First-principles data

Q: What does HSE06 hybrid DFT give for hexagonal tungsten silicide (P6_222)?
A: The calculated max. energy gap near E_F is 0.448 eV and the calculated occupied-unoccupied gap is 0.448 eV.
In experiments on WSi2 (hexagonal, P6222), the band gap is 0.4 eV (film, resistivity vs temperature).

Task: estimate the HSE06 hybrid DFT result for chalcopyrite CdGeAs2 (I-42d).
Answer: calculated max. energy gap near E_F 0.444 eV and calculated occupied-unoccupied gap 0.444 eV
As measured, it has a band gap of 0.53 eV (chalcopyrite, 298 K).

Q: What does r2SCAN+rVV10 give for chalcopyrite AgAlS2 (I-42d)?
A: The calculated max. energy gap near E_F is 2.503 eV and the calculated occupied-unoccupied gap is 2.503 eV.
In the lab, AgAlS2 (I-42d) shows a band gap of 3.13 eV (single crystal, room-temperature gap).

Task: estimate the MS-PBEl result for monoclinic Y2ZnMnO6 (C2/m).
Answer: calculated max. energy gap near E_F 2.425 eV and calculated occupied-unoccupied gap 2.425 eV

Q: What does r2SCAN meta-GGA give for Zr substituting for V in Ni3V2O8 (Cmce) (1 in 4)?
A: The calculated max. energy gap near E_F is 1.129 eV and the calculated occupied-unoccupied gap is 0.000 eV.
Experiment gives undoped Ni3V2O8 (Kagome staircase, Cmce) a band gap of 2.29 eV (single crystal, 300 K, optical absorption).

Task: estimate the r2SCAN+rVV10 result for a neutral tellurium vacancy (VTe) in rhombohedral zinc telluride (ZnTe) (R-3m) (supercell size: 28 atoms).
Answer: calculated max. energy gap near E_F 1.425 eV and calculated occupied-unoccupied gap 1.425 eV
As measured, undoped ZnTe (F-43m) has a band gap of 2.26 eV (bulk).

Q: What does r2SCAN meta-GGA give for fluorine incorporated on the oxygen sublattice (FO) (site 1 of 2) in orthorhombic barium dioxide (BaO2) (Cmce) (1/16 substitution)?
A: The calculated max. energy gap near E_F is 3.187 eV and the calculated occupied-unoccupied gap is 0.071 eV.

Task: estimate the N12 result for a B substitutional on Zn (site 4 of 4) in MgZn4S3Te2 (R3m) (6.25% B).
Answer: calculated max. energy gap near E_F 0.517 eV and calculated occupied-unoccupied gap 0.000 eV